Computed values

Q: What does GFN1-xTB (tight binding) give for ZrTa2Si9C12 in P31m, #157?
A: The density of states within about 0.4 eV of the Fermi level is 0.348 states/eV per atom and the energy of mixing from TaSi3C4 and ZrSi3C4 in the P3m1 structure is -163.8 meV/atom.

Task: estimate the r²SCAN result for MnFePdNi (110) in P4mm, #99 (3.8 Å thick layer).
Answer: net magnetic moment 2.11 μB/atom

Q: What does PBEsol give for FeW3 in Fm-3m, #225?
A: The bulk modulus is 288 GPa.

Q: What does PBE give for a neutral Si_Ni center (site 3 of 3) in PdNi3Si4 in Pm, #6 (supercell size: 32 atoms, reference: pure elements) (remark: doubtful: it includes the strain energy of another functional's geometry)?
A: The formation energy is 2.76 eV.

Q: What does MACE-MPA-0 (machine-learned potential) give for Pb2Cd2SeS3 in I4/mmm (remark: doubtful: the cell and its end members may not have kept one structure)?
A: The energy of mixing from PbCdS2 and PbCdSe2 in the P4/mmm structure is -7.741 meV/atom.

Q: What does PBEsol+D3 give for LiO4I in I41/a (remark: doubtful: it relaxed to a cell whose proportions differ from the given one's by over 8%)?
A: The hole mass (harmonic mean over directions) is 4.292 m_e, the shear modulus (Hill average) is 10.27 GPa, the Young's modulus (Hill average) is 28.47 GPa, the elastic constant C11 is 69.98 GPa and the elastic constant C12 is 38.72 GPa.

Q: What does LDA give for In2AlAs2Sb in P3m1, #156 (ε_biaxial = -1.6%, strain plane (0001) in the ordered-cell basis)?
A: The computed gap between filled and empty levels is 0.000 eV.

Q: What does PBEsol give for La2Al2I (11-20) in P63/mmc, #194 (8.7 Å thick layer)?
A: The density of states within about 0.2 eV of the Fermi level is 0.772 states/eV per atom.

Q: What does PET-OMAD-S (machine-learned potential) give for the (010) surface of NbW in Cmme (6.8 Å film)?
A: The surface energy is 2.82 J/m2.

Task: estimate the r²SCAN result for HfPtSi2 (010) in Pmn21, #31 (11.4 Å thick layer).
Answer: work function 3.89 eV

Q: What does PBE+D3(BJ) give for a sheet of BVCGe in R3m, #160 (3L)?
A: The computed band gap is 0.00 eV.

Q: What does PBEsol give for ScLa2FeO6 in R-3, #148 (remark: not the ground state; doubtful)?
A: The mean electron effective mass is 1.65 m_e.

Task: estimate the HSE06@PBE result for InS in C2/m.
Answer: computed band gap 1.40 eV
Measurements on InS (Pnnm) find a band gap of 1.9 eV (single crystal, 300 K, optical measurements).

Task: estimate the PW91 result for the (11-20) surface of HfWC in P3m1 (4.6 Å film).
Answer: density of states within about 0.2 eV of the Fermi level 0.572 states/eV per atom

Task: estimate the r²SCAN result for a neutral V_Li center (14-fold site) in LiH2N in C2, #5 (cell size N_atoms = 32).
Answer: net spin moment of the cell 1 μB and largest spin moment on one atom 0.210 μB

Task: estimate the r²SCAN result for In3PSb2 in P3m1, #156.
Answer: formation energy -0.23 eV/atom

Q: What does r2SCAN+D3(BJ) give for a sheet of Sb3GaSeS3Te2 in Cm (2 layers) (remark: doubtful)?
A: The ionization energy is 5.78 eV.

Task: estimate the PBEsol result for IrNiSi2 (110) in Pmm2, #25 (4.5 Å thick layer).
Answer: surface energy 1.41 J/m2

Q: What does PBE+D3 give for a sheet of BiSb3Te6 in Cm (2 layers)?
A: The electron affinity is 4.30 eV.

Task: estimate the r²SCAN result for the (010) surface of HfZrN2 in C2/m (6.5 Å film).
Answer: work function 3.23 eV

Q: What does LDA give for HfZrO4 in P21, #4 (remark: doubtful)?
A: The hole mass (harmonic mean over directions) is 2.857 m_e.

Q: What does LDA give for Mo (110) (13.2 Å thick layer)?
A: The density of states within about 0.2 eV of the Fermi level is 0.831 states/eV per atom.

Q: What does optB88-vdW give for a neutral W vacancy in WTaO4 in P-421m (24-atom cell, from the pure elements) (remark: doubtful: it includes the strain energy of another functional's geometry)?
A: The formation energy is 0.25 eV.

Task: estimate the PBE result for Hf2W3Ti3Si8 in Pmm2, #25.
Answer: density of states within about 0.4 eV of the Fermi level 0.530 states/eV per atom

Task: estimate the r²SCAN result for a Ta_Ti center in C54 TiGe2 (12.5% Ta substitution).
Answer: density of states within about 0.4 eV of the Fermi level 0.326 states/eV per atom

Task: estimate the PBEsol result for a Ge_Al center (next to 1 As and 3 P) in Al2PAs in R3m, #160 (-1.2% (0001) biaxial strain ({111} of the parent cubic lattice), 1 out of 14 replaced).
Answer: lattice constant a 3.894 Å, lattice constant c 19.52 Å, mean distance from the doped site to its 4 nearest neighbours 2.431 Å and change in volume per atom 0.366 %

Task: estimate the HSE06@PBE result for cubic ZrOS.
Answer: computed band gap 3.77 eV

Task: estimate the PBE+D3(BJ) result for a sheet of 1T-HfS2 in P-3m1 (4 layers).
Answer: mean distance to the nearest neighbour 2.543 Å, height between the outermost atoms 20.21 Å and mean spacing of the layers 5.762 Å

Task: estimate the r2SCAN+rVV10 result for Ge substituting for Al in wurtzite AlN in P63mc (under -0.5% of biaxial strain in the (0001) plane, 1 in 18).
Answer: largest spin moment on one atom 0.194 μB

Task: estimate the PBEsol result for the (100) surface of MgSiO3 in C2/m (6.2 Å film).
Answer: ionization energy 7.76 eV

Q: What does PBE give for Ti5NiBPbSi in Pm, #6 (remark: doubtful: it includes the strain energy of another functional's geometry)?
A: The energy of mixing from Ti5NiBSi2 and Ti5NiBPb2 in the Amm2 structure is 19.31 meV/atom.

Task: estimate the PW91 result for MgCdO2 (110) in P4/mmm, #123 (6.9 Å thick layer) (remark: doubtful: it includes the strain energy of another functional's geometry).
Answer: surface energy 0.48 J/m2